Computed values

With N12, we obtain for MnGaLi2Se4 (space group P2/m) (collinear AFM, moments changing sign from one (001) plane to the next) a magnetic moment of 0.0 μB/atom.

Calculations on CuCo2Sn2 (space group Pmma) (+0.8% biaxial strain in the (100) plane) with optB88-vdW yield a magnetic moment of 0.1 μB/atom.

With r2SCAN+D3(BJ)-ATM, we obtain for VY3O6 (space group R3) a magnetic moment of 0.2 μB/atom.

With DFT-HSE06, we obtain for Co2B (space group I4/mcm) (uniaxial [110] strain of +1%) (remark: doubtful: the cells may differ in a second way, such as a distortion that only some of them made, so their differences needn't come from the stated change) a magnetic moment of 1.0 μB/atom. Measurements on unstrained Co2B (I4/mcm) find a saturation moment per atom of 0.507 μB (printed per 3d atom).

Calculations on ErRbS2 (space group R-3m) (uniaxial [1-100] strain of -2%) with DFT-PBEsol yield a magnetic moment of 0.8 μB/atom.

Calculations on CuCo3Ti2 (space group R-3m) with DFT-PBEsol yield a magnetic moment of 0.2 μB/atom.

Calculations on Mn3CrMo4 (space group P4/mmm) with mBEEF (remark: doubtful) yield a magnetic moment of 0.6 μB/atom.

With DFT-r2SCAN, we obtain for Mn3Co5 (space group Pmm2) a magnetic moment of 2.1 μB/atom.

Calculations on Bi3FeRh4La2 (space group P-4m2) with AM05 (remark: not the ground state) yield a magnetic moment of 0.3 μB/atom.

Calculations on Co2CsSe2 (space group I4/mmm) with DFT (LDA) yield a magnetic moment of 0.3 μB/atom.

With DFT-r2SCAN, we obtain for FeRhMnHf (space group P4/nmm) a magnetic moment of 1.1 μB/atom.

With DFT-PBEsol, we obtain for Ga2Fe6N (space group P4/mmm) ((001) plane strained biaxially by +0.8%) a magnetic moment of 1.0 μB/atom.

Calculations on CuCo (space group Pm-3m) with HSEsol yield a magnetic moment of 1.0 μB/atom.

Calculations on VNiCa3O6 (space group R-3c) with DFT-r2SCAN yield a magnetic moment of 0.3 μB/atom.

With DFT-HSE06, we obtain for BiNiTb (space group F-43m) a magnetic moment of 2.0 μB/atom.

Calculations on FeNb2Se6 (space group C2/m) with HISS yield a magnetic moment of 0.4 μB/atom.

Calculations on C14H24N2NiO15P4 (space group C2/c) (+2% biaxial strain in the (001) plane, other dimensions held) with DFT (LDA) yield a magnetic moment of 0.0 μB/atom.

With vdW-DF-cx, we obtain for Cu4CoSr (space group P-6m2) a magnetic moment of 0.1 μB/atom.

Calculations on Zn4CoMn (space group Immm) (at the lattice parameters of MnRuZn4) with DFT-HSE06 yield a magnetic moment of 1.0 μB/atom.

Calculations on VNi2Se6 (space group C2/m) with HSE12s yield a magnetic moment of 0.2 μB/atom.

Calculations on Sc2MnRh3 (space group Cmmm) with DFT-PBEsol yield a magnetic moment of 0.7 μB/atom.

With DFT-HSE06, we obtain for WNiPb2O6 (space group C2/m) a magnetic moment of 0.2 μB/atom.

Calculations on OsNa2Cl6 (space group R-3) with DFT (LDA) yield a magnetic moment of 0.2 μB/atom.

Calculations on Sr3Cr2O8 (space group R-3m) (+1.5% uniaxial strain along [0001]) with DFT-r2SCAN yield a magnetic moment of 0.2 μB/atom. In experiments on unstrained Sr3Cr2O8 (monoclinic, orbitally ordered, C2/c), the saturation moment per atom is 0.1515 μB (single crystal, in a saturating field, 1.5 K, pulsed high-field magnetisation).